Computed values

Q: What does HISS give for the (100) surface of NaAg2Cl3 (space group I4/mmm) (9.7 Å film)?
A: The computed E_g is 3.69 eV.

Task: estimate the TM result for tetragonal In2MgRh3 (space group P4/mmm).
Answer: computed E_g 0.00 eV

Task: estimate the TPSSh result for InSbSe (space group Pm).
Answer: computed E_g 1.37 eV

Task: estimate the GGA-PBEsol result for the (010) orthorhombic InRh2Y2 surface (space group Immm) (11.6 Å film).
Answer: computed E_g 0.00 eV

Task: estimate the HLE17 result for the (100) surface of ThPt2 (space group I4/mmm) (8.3 Å film).
Answer: computed E_g 0.00 eV
Experiment gives bulk ThPt2 (I4/mmm) a band gap of 0 eV (metallic, no gap).

Q: What does GGA-PBEsol give for tetragonal NbO6Ta2 (space group P42/mnm)?
A: The computed E_g is 0.00 eV.

Q: What does PBEsol+DMFT give for the (11-20) trigonal BiCl6CoRb surface (space group P312) (10.0 Å film)?
A: The computed E_g is 2.89 eV.

Q: What does HSE give for the (010) monoclinic As4Ca3Zn2 surface (space group C2/m) (8.2 Å film)?
A: The computed E_g is 0.30 eV.

Task: estimate the r²SCAN result for the (110) cubic Al2MnV surface (space group F-43m) (4.1 Å film) (remark: doubtful).
Answer: computed E_g 0.00 eV

Q: What does HSE give for monoclinic MoRh2 (space group P21/m)?
A: The computed E_g is 0.00 eV.
When MoRh2 (ε, hexagonal, P63/mmc) is measured, the band gap is 0 eV (a metal, no gap).

Q: What does HSE give for monoclinic GeSe2Sn (space group P21/c)?
A: The computed E_g is 1.25 eV.

Q: What does r²SCAN give for the (11-20) hexagonal AuBaO2 surface (space group P63/mmc) (8.4 Å film) (remark: doubtful: a missing or small moment may come from starting with too little spin, or none)?
A: The computed E_g is 0.00 eV.

Q: What does HISS give for Zr5Rh4Cu (space group P4/mmm)?
A: The computed E_g is 0.00 eV.

Q: What does rVV10 give for a freestanding sheet of rhombohedral Hf3S3Se2Te (space group R3) (2 layers)?
A: The computed E_g is 0.49 eV.

Task: estimate the HISS result for the (101) tetragonal Hf4Ru5Sn surface (space group P4/mmm) (9.5 Å film).
Answer: computed E_g 0.00 eV

Task: estimate the PBEsol+DMFT result for the (110) cubic CoGeMnTi surface (space group F-43m) (4.1 Å film).
Answer: computed E_g 0.00 eV

Q: What does HSE give for the (110) tetragonal AlFeMn surface (space group I4mm) (9.4 Å film)?
A: The computed E_g is 0.00 eV.

Q: What does SCAN+rVV10 give for monoclinic Cu2MgSSe3Si (space group Cm)?
A: The computed E_g is 1.38 eV.

Task: estimate the HISS result for the (11-20) hexagonal C2InNb4Ni surface (space group P-6m2) (4.7 Å film).
Answer: computed E_g 0.00 eV

Task: estimate the HSE result for a (010)-oriented film of Cs2Se (cesium selenide) (about 10 Å thick).
Answer: computed E_g 2.24 eV

Q: What does HSE give for the (10-11) hexagonal B2CaPt6 surface (space group P6/mmm) (3.6 Å film)?
A: The computed E_g is 0.00 eV.

Task: estimate the vdW-DF-C09 result for the (001) orthorhombic AgCa2N surface (space group Cmcm) (4.9 Å film).
Answer: computed E_g 0.00 eV

Task: estimate the GAM result for the (11-20) surface of Li2TiN2 (space group P-3m1) (9.1 Å film).
Answer: computed E_g 1.53 eV

Q: What does TASK give for the (110) surface of cubic CdPo (cadmium polonide) (space group F-43m) (9.5 Å film)?
A: The computed E_g is 1.64 eV.

Q: What does LDA give for the (100) tetragonal HfSnZr surface (space group P4/nmm) (10.2 Å film)?
A: The computed E_g is 0.00 eV.

Task: estimate the vdW-DF3-opt1 result for rhombohedral SeTeZn2 (space group R3m).
Answer: computed E_g 0.34 eV
Experiment gives ZnSe0.5Te0.5 (alloy, F-43m) a band gap of 2.12 eV.

Q: What does sX-LDA give for the (010) monoclinic HgMgS2 surface (space group Cm) (10.3 Å film)?
A: The computed E_g is 2.29 eV.

Task: estimate the r²SCAN result for the (110) L21 AlHfPd2 surface (4.5 Å film).
Answer: computed E_g 0.00 eV
Measurements on bulk AlHfPd2 (L2_1, Fm-3m) find a band gap of 0 eV (a metal, no gap).

Task: estimate the HSE result for a (001) film of AgBS2 (about 9 Å thick (on the ordered crystal's own axes), with Te for the outermost S).
Answer: computed E_g 2.37 eV

Q: What does HSE06+D3(BJ) give for trigonal Nb2SSiTe (space group P3m1)?
A: The computed E_g is 0.00 eV.

Q: What does GGA-PBEsol give for Li3PSO3 (space group Cm)?
A: The computed E_g is 4.24 eV.

Task: estimate the r²SCAN0 result for triclinic Ag2BaS2SeSnTe (space group P1).
Answer: computed E_g 2.15 eV